| Crystal | Space group | Theory | Remark | Formation energy [eV per atom] | lab value |
|---|---|---|---|---|---|
| PtTiSr2O6 | #87 | DFT-LDA | - | -2.8 | - |
| Al3Cd2Sr | #191 | BEEF-vdW | - | -0.1 | - |
| HgNbI4 | #12 | rVV10 | - | -0.6 | - |
| Zn2HgCdS4 | #156 | GGA-PBEsol | - | -0.6 | - |
| SnCdAu2S4 | #121 | r²SCAN | - | -0.3 | - |
| In3ZrHf2 | #65 | PET-OMat-S (machine-learned potential) | - | -0.2 | - |
| NiIrWMo | #69 | optPBE-vdW | - | -0.1 | - |
| HgAg2SiSe3Te | #8 | PET-OMat-S (machine-learned potential) | - | -0.2 | - |
| CuPt2Ir | #47 | OFR2 | - | 0.0 | - |
| Cd3HgSeTe3 | #160 | r²SCAN | - | -0.5 | - |
| RuNbAs | #216 | RPA@r²SCAN | - | -0.5 | - |
| Al4Ga3La | #123 | DFT-LDA | - | -0.3 | - |
| ordered CaSe0.25Te0.75 | #160 | rSCAN | doubtful: it includes the strain energy of another functional's geometry | -1.7 | - |
| Zn2MgSe3 | #164 | MACE-MPA-0 (machine-learned potential) | - | -0.7 | - |
| SnAuSb | #198 | OFR2 | - | -0.1 | - |
| Al2PtIr2FeTi2 | #115 | MACE-MPA-0 (machine-learned potential) | - | -0.9 | - |
| CdAg2GeS4 | #121 | DFT-LDA | doubtful: it includes the strain energy of another functional's geometry | -0.4 | - |
| ZnMg5O6 | #157 | r²SCAN+D4 | doubtful: it includes the strain energy of another functional's geometry | -2.8 | - |
| LiNO2 | #38 | RPA@r²SCAN | - | -0.8 | LiNO2 (phase not stated): formation enthalpy -372.4 kJ/mol (298 K) |
| C15 ZrCo2 | Fd-3m | DFT-LDA | doubtful: it includes the strain energy of another functional's geometry | -0.4 | formation enthalpy -107 kJ/mol (298 K, direct synthesis calorimetry) |
| Zr2N | #162 | r²SCAN-L | doubtful: it includes the strain energy of another functional's geometry | -1.3 | - |
| IrNaSe2 | #166 | DFT-LDA | - | -0.6 | - |
| Ga2SiS | #122 | r²SCAN | - | -0.3 | - |
| Zn4BeS4Se | #160 | r²SCAN | - | -1.0 | - |
| Pt2Mo-type Ni2Mo | #71 | LAK | doubtful: it includes the strain energy of another functional's geometry | 0.1 | - |
| Nb3CN2 | Cm | SOGGA11 | - | -1.0 | - |
| Lu3Y2GaN6 | P-6m2 | DFT-LDA | doubtful: it includes the strain energy of another functional's geometry | -1.6 | - |
| Ba2HgIn | Fm-3m | r²SCAN | - | -0.6 | - |
| IrV2C | #166 | r²SCAN+SOC | - | -0.6 | - |
| half-Heusler SnPtSc | - | DFT-LDA | - | -1.1 | - |
| CdPb3S4 | Pm-3m | DFT-LDA | - | -0.6 | - |
| Li4HgSb2 | R-3m | r²SCAN+rVV10 | doubtful: it includes the strain energy of another functional's geometry | -0.5 | - |